| compound | symmetry | system | functional | remark | result | expt. |
|---|---|---|---|---|---|---|
| hexagonal LiO | P63/mmc | +1.5% uniaxial strain along [1-100], other dimensions held | AM05 | - | calculated Eg^dir 2.341 eV | unstrained LiO (P63/mmc): optical gap 3.0 eV (powder, 295 K, UV/Vis diffuse reflectance) |
| Hf₃ScC₂O₂ | P3m1 | - | MACE-MPA-0 (machine-learned potential) | - | volume 12 Å3/atom | - |
| Ta4V6SnSi | P-3m1 | - | PET-OMat-S (machine-learned potential) | - | Hill shear modulus 70.33 GPa; E_Hill 186.8 GPa; single-crystal elastic constant C11 259.3 GPa; single-crystal elastic constant C12 127.9 GPa; single-crystal elastic constant C13 142.7 GPa; single-crystal elastic constant C33 292.8 GPa | - |
| EuPd | Cmcm | - | r²SCAN | - | mean magnitude of the group velocity on the Fermi surface 0.489 10⁵ m/s; spin polarization near the Fermi level 95.86 %; maximum local spin moment 6.477 μ_B | - |
| Na₅H₄F | R3̄m | (0001)-plane biaxial strain: -0.5% | HSE06 | - | strain component in the direction normal to (0001) 0.196 % | - |
| InCu₃Au₄ | I4/mmm | +1.6% uniaxial deformation along [100] | PBEsol | doubtful | elastic strain energy 0.782 meV atom⁻¹ | - |
| Cu₂HgFrS₂ | C2/m | - | PBEsol | - | volume 28 Å3/atom | - |
| Li₂GeCl₄ | I4/mmm | - | LDA | - | hole effective mass (harmonic mean over directions) 0.181 mₑ | - |
| CrAg₂S₂F | P3̄m1 | parallel spins | PBEsol | - | maximum local spin moment 2.896 μ_B | - |
| Ni₂PdCoSi₄ | Pm | - | PBEsol | - | volume 12 Å3/atom | - |
| Fe₂SrSe₆ | P3̄1m | - | r²SCAN | doubtful | volume 24 Å3/atom | - |
| Li2TaO3 | C2/m | Immm order | SCAN+rVV10 | - | electronic DOS in a window of about ±0.4 eV centered on the Fermi energy 0.172 states/eV per atom | - |
| NbAs | I4₁md | -0.75% uniaxial deformation along [110] | HSEsol | - | calculated band gap 0.0 eV | unstrained NbAs (I41md): band gap 0 eV (metallic, no gap) |
| RhMnSi₂ | P2₁ | in the MnCoSi₂ lattice | PBEsol | - | average nearest-neighbor distance ⟨dNN⟩ 2.263 Å; avg. NN distance at the Rh site (13 neighbors) 2.544 Å | - |
| TiTaNbN3 | P3m1 | - | r²SCAN | - | electronic DOS in a window of about ±0.2 eV centered on the Fermi energy 0.430 states/eV per atom | - |
| POF | P2₁ | - | LDA | doubtful | hole effective mass (harmonic mean over directions) 0.936 mₑ | - |
| Mo3VS8 | P63/mmc | - | r²SCAN+SOC | doubtful: it includes the strain energy of another functional's geometry | enthalpy of formation -1.0 eV/atom | - |
| AgCu₂Ga | P4/mmm | - | PBEsol | - | single-crystal elastic constant C13 135.4 GPa; single-crystal elastic constant C33 141.2 GPa; single-crystal elastic constant C44 81.28 GPa; νH 0.404; vL (polycrystal) 4.277 km s⁻¹; transverse elastic wave velocity in the polycrystal 1.716 km s⁻¹ | - |
| CO₂ | Pnma | - | DD-r²SCANH | - | calculated band gap 12.0 eV | - |
| SnNiRhLaSb | P4/nmm | (100)-plane biaxial strain: -2% | r²SCAN | - | electronic DOS in a window of about ±0.2 eV centered on the Fermi energy 0.610 states/eV per atom; elastic strain energy 11.27 meV atom⁻¹; average in-plane stress (σxx + σyy)/2 (tensile > 0) -4.441 GPa | - |
| CaSbSe₃ | R3̄ | in the CaSbS₃ lattice | PBE0-1/3 | - | calculated Eg^dir 3.293 eV | - |
| Al₂CoPd₂MnTi₂ | P4̄m2 | - | PBEsol+SOC | doubtful | magnetization M 0.0 Bohr magnetons per atom | - |
| PbSnSTe | I-4m2 | - | PET-OMat-S (machine-learned potential) | - | enthalpy of formation -0.4 eV/atom | - |
| Hg₅SnS₃TeSe₂ | Cm | in the SnPb₅S₃TeSe₂ lattice | HSE06 | - | calculated Eg^dir 0.735 eV | - |
| TaCo | R-3m | - | EAM (force field) | doubtful: it relaxed to a cell whose proportions differ from the given one's by over 8% | K0 192 GPa | - |
| Co₂CuFeLa₄Ge₈ | Cm | - | r²SCAN | - | volume 19 Å3/atom | - |
| AlBa₆SbAs | P6̄ | - | HSE06 | doubtful: it includes the strain energy of another functional's geometry | enthalpy of formation -0.7 eV/atom | - |
| HgCsNO₃Cl₂ | P6₃/mmc | - | r²SCAN | - | enthalpy of formation -1.0 eV/atom | - |
| Y₂SiSe | R3̄m | - | HSE06 | - | single-crystal elastic constant C33 122.0 GPa; single-crystal elastic constant C44 58.35 GPa; νH 0.227; vL (polycrystal) 5.213 km s⁻¹; transverse elastic wave velocity in the polycrystal 3.099 km s⁻¹; Debye temperature from elastic constants 350.6 K | - |
| CdSn5O6 | - | sheet, +0.8% biaxial strain in its plane | LDA | doubtful | VBM depth below vacuum 5.1 eV | - |
| Be₂Cd₃S₅ | Imm2 | - | PBEsol+D3(BJ) | - | hole effective mass (harmonic mean over directions) 0.437 mₑ | - |
| NaKPH | P3m1 | +1.5% uniaxial deformation along [112̄0] | HSEsol | - | calculated band gap 1.7 eV | - |